Calculations on Ag₂Se (#63) (starting from the Cmcm structure) with LDA yield a lattice constant a of 4.502 Å, a lattice constant b of 7.797 Å, a lattice constant c of 7.101 Å, a density of 7.853 g/cm³, a mean distance to the nearest neighbour of 2.516 Å and a shortest distance from Ag to another atom of 2.482 Å. In experiments on Ag2Se (P212121), the density is 8 g/cm³.

Calculations on ordered Co₂Hf₀.₅Zr₀.₅Si₂ (#65) (strained +6.75% in shear between [001] and [100]) with r2SCAN yield a density of states within about 0.2 eV of the Fermi level of 0.455 states/eV per atom.

Calculations on InScYN₃ (#156) (strained +3% in shear between [11-20] and [1-100]) with r2SCAN yield a hole mass (harmonic mean over directions) of 0.461 m_e, an energy relative to the unstrained cell of 4.611 meV/atom and a shear stress of 3.727 GPa.

Calculations on ordered In₀.₂₅Ga₀.₂₅Al₀.₅Sb (#38) with PBEsol yield a volume of 30.4 Å³ per atom.

With SevenNet-0+D3(BJ) (machine-learned potential), we obtain for AlIn₂ScO₆ (#8) (+2% (010) biaxial strain) a volume of 12.3 Å³ per atom.

With r2SCAN, we obtain for BiSbSe₃ (#9) (remark: doubtful: it relaxed to a cell whose proportions differ from the given one's by over 8%) a hole mass (harmonic mean over directions) of 0.771 m_e.

With MACE-MPA-0 (machine-learned potential), we obtain for ordered GeSe₀.₂₅S₀.₂₅Te₀.₅ (#10) a shear modulus (Hill average) of 32.60 GPa, a Young's modulus (Hill average) of 81.96 GPa, a Poisson's ratio (Hill average) of 0.257, a longitudinal speed of sound in a polycrystal of 4.200 km/s, a transverse speed of sound in a polycrystal of 2.402 km/s and an elastic Debye temperature of 275.0 K.

Calculations on HfO2 (P42/nmc) (+1.5% shear strain between [100] and [001]) with PET-OMAD-S (machine-learned potential) (remark: without LO-TO splitting) yield a top optical phonon of 655 cm⁻¹. In experiments on unstrained HfO2 (P21/c), the highest zone-centre phonon is 773 cm⁻¹ (Raman scattering).

With SevenNet-l3i5 (machine-learned potential), we obtain for perovskite-type Rh₃YB (+1.5% (110) biaxial strain) an energy relative to the unstrained cell of 4.447 meV/atom and a mean in-plane stress, positive in tension of 3.188 GPa.

Calculations on B2 TiAu (#221) with PET-OMat-S (machine-learned potential) yield a bulk modulus of 131 GPa.

With PBE, we obtain for VTi₃B₄ (#6) a volume of 10.2 Å³ per atom.

With r2SCAN, we obtain for an atomically thin sheet of Sc₂Te₃ a lowest optical phonon at the zone centre (negative if imaginary) of 46.39 cm⁻¹.

With PBEsol, we obtain for Al₃Ir (#221) a density of states within about 0.2 eV of the Fermi level of 0.269 states/eV per atom, a shear modulus (Hill average) of 65.57 GPa, a Young's modulus (Hill average) of 173.8 GPa, an elastic constant C11 of 248.1 GPa, an elastic constant C12 of 124.7 GPa and an elastic constant C44 of 68.30 GPa.

With PBE, we obtain for Zn₂Ni₂Ca₃Si₄ (#164) a volume of 19.7 Å³ per atom.

With PET-OMAD-S (machine-learned potential), we obtain for NbAs (#109) (in the unit cell of NbP) (remark: without LO-TO splitting) a top optical phonon of 337 cm⁻¹. As measured, unstrained NbAs (body-centred tetragonal, non-centrosymmetric (C4v), I41md) has a highest zone-centre phonon of 275 cm⁻¹ (single crystal, 300 K, Raman spectroscopy).

Calculations on NbLuO₄ (#115) with WC yield a calculated smallest direct gap of 1.996 eV.

Calculations on hexagonal LiIO₃ (uniaxial [0001] strain of +3%, laterally clamped) with PBEsol (remark: without LO-TO splitting) yield a top optical phonon of 777 cm⁻¹. Measurements on unstrained LiIO3 (P63) find a highest zone-centre phonon of 848 cm⁻¹ (single crystal, E1 polar mode, Raman).

With PBEsol, we obtain for PdNa₂C₂ (#164) (+2.4% (0001) biaxial strain) (remark: doubtful) a hole mass (harmonic mean over directions) of 0.723 m_e.

Calculations on Ag₂CO₃ (#11) (strained +3.6% in shear between [100] and [010]) with PBE+D3 (remark: doubtful) yield a hole mass (harmonic mean over directions) of 1.145 m_e.

Calculations on wurtzite ZnTe with PBEsol yield an elastic constant C44 of 19.52 GPa, a Poisson's ratio (Hill average) of 0.296, a longitudinal speed of sound in a polycrystal of 3.778 km/s, a transverse speed of sound in a polycrystal of 2.034 km/s and an elastic Debye temperature of 222.8 K. Experimentally, ZnTe (F-43m) has a Poisson's ratio of 0.3, a longitudinal speed of sound of 3.8 km/s (298 K) and a Debye temperature of 223 K.

With PBEsol, we obtain for Al₂NP (#160) (uniaxial [1-100] strain of +2%, laterally clamped) a mean distance to the nearest neighbour of 2.033 Å, a shortest distance from N to its first shell of neighbours of 1.905 Å and a longest distance from N to its first shell of neighbours of 2.099 Å.

With SevenNet-0 (machine-learned potential), we obtain for ordered Sn₀.₅Si₀.₅O₂ (#82) a shear modulus (Hill average) of 15.36 GPa, a Young's modulus (Hill average) of 35.94 GPa, an elastic constant C11 of 46.81 GPa, an elastic constant C12 of -10.86 GPa, an elastic constant C13 of 14.39 GPa and an elastic constant C33 of 39.55 GPa.

Calculations on ZnHgCdSe₃ (#44) (uniaxial strain ε = -1.5% along [100]) with Stillinger-Weber (force field) yield an energy relative to the unstrained cell of 1.408 meV/atom and a uniaxial stress, positive in tension of -1.155 GPa.

With PBEsol, we obtain for MnSe (#194) (uniaxial [0001] strain of +1%, laterally clamped) a net moment of 0.00 μB per atom.